Simulation summary

MACE-MPA-0 (machine-learned potential) run on monoclinic BiTaO4 (bismuth tantalate) in P2/c, #13 finished: V/N = 14 Å^3/atom; vs measured: BiTaO4 (Pnna): volume 13.72 Å³/atom (diffraction)
r2SCAN+rVV10 run on cubic strontium fluoride finished: V/N = 16 Å^3/atom; vs measured: volume 16.26 Å³/atom (diffraction)
DFT (r2SCAN) run on orthorhombic Li2TaNbFe2Sn2 in Pmn21, #31, 2 + 2 superlattice finished: V/N = 14 Å^3/atom
rev-vdW-DF2 run on monoclinic InSH in Pm, #6 finished: V/N = 23 Å^3/atom
DFT (r2SCAN) run on cubic HfFe2Al in Fm-3m, #225 finished: V/N = 13 Å^3/atom
DFT-PBEsol run on rhombohedral WC2 in R-3m, #166 finished: V/N = 8 Å^3/atom
HSE06+D3(BJ) run on tetragonal TaNbS in P4mm, #99, 1 + 1 superlattice finished: V/N = 16 Å^3/atom
WC run on trigonal Rb2Sn2AsBi in P3m1, #156 finished: V/N = 36 Å^3/atom
hybrid DFT (HSE06) run on A15 V3Pd finished: V/N = 13 Å^3/atom; vs measured: volume 13.96 Å³/atom (diffraction)
SevenNet-l3i5 (machine-learned potential) run on Ca2AuO3 in C2/m finished: V/N = 14 Å^3/atom
DFT (r2SCAN) run on tetragonal Pb2SeS in P4/mmm, #123, 3 + 3 superlattice finished: V/N = 28 Å^3/atom
DFT (r2SCAN) run on orthorhombic Sr2CaMgPb2 in Pmc21, #26, 1 + 1 superlattice finished: V/N = 33 Å^3/atom
PET-MAD-S 1.6 (machine-learned potential) run on orthorhombic Ti3Sn finished: V/N = 18 Å^3/atom
DFT (LDA) run on tetragonal BaPbTi2O6 in P4mm, #99, 2 + 2 superlattice finished: V/N = 12 Å^3/atom
LAK run on orthorhombic Pd5Sn in Cmmm, #65 finished: V/N = 17 Å^3/atom
DFT-PBEsol run on hexagonal NbMoRu2Co2 in P-6m2, #187, 1 + 1 superlattice finished: V/N = 13 Å^3/atom
DFT-PBEsol run on zircon-type hafnium silicate finished: V/N = 11 Å^3/atom; vs measured: volume 10.73 Å³/atom (diffraction)
DFT (r2SCAN) run on SrCaMg4In2O2 in P4/mmm, 1 + 1 superlattice finished: V/N = 20 Å^3/atom
EAM (force field) run on tetragonal TaTiCo6 in I4mm, #107, 1 + 1 superlattice finished: V/N = 12 Å^3/atom
SevenNet-l3i5 (machine-learned potential) run on monoclinic Fe2Co2Ni3Pd3 in Pm, #6, 1 + 1 superlattice finished: V/N = 13 Å^3/atom
DFT (r2SCAN) run on orthorhombic CrFeCoRu in Pmm2, #25, 4 + 4 superlattice (remark: doubtful) finished: V/N = 13 Å^3/atom
DFT-PBEsol run on monoclinic NbMoAs2 in Pc, #7, 2 + 2 superlattice finished: V/N = 16 Å^3/atom
PET-OMAD-S (machine-learned potential) run on monoclinic Ti2Nb2C3 in C2/m, #12 finished: V/N = 12 Å^3/atom
PET-OMat-S (machine-learned potential) run on tetragonal yttrium dicarbide in I4/mmm, #139 finished: V/N = 14 Å^3/atom; vs measured: volume 13.95 Å³/atom (diffraction)
DFT (r2SCAN) run on tetragonal Ti4NiPt in P4/nmm, #129, 2 + 2 superlattice finished: V/N = 15 Å^3/atom
DFT-PBEsol run on Mo2NiPt in P2/m, 4 + 4 superlattice finished: V/N = 14 Å^3/atom
MACE-MPA-0 (machine-learned potential) run on tetragonal Co2ZrGe2 in I4/mmm, #139 finished: V/N = 15 Å^3/atom
DFT-PBEsol run on wurtzite zinc oxide in P63mc, #186 finished: V/N = 12 Å^3/atom; vs measured: volume 11.80 Å³/atom (diffraction)
PET-OMat-S (machine-learned potential) run on cubic Ca4Mg3Cd in Im-3m, #229 finished: V/N = 30 Å^3/atom
r2SCAN+D3(BJ) run on hexagonal BiSeI (bismuth selenoiodide) in P63mc, #186 finished: V/N = 35 Å^3/atom; vs measured: BiSeI (Pnma): volume 32.34 Å³/atom (293 K, diffraction)
HISS run on Ti6CN2 in P-31m (remark: doubtful) finished: V/N = 12 Å^3/atom
DFT (r2SCAN) run on delafossite CuAlO2 in R-3m finished: V/N = 10 Å^3/atom; vs measured: volume 10.04 Å³/atom (diffraction)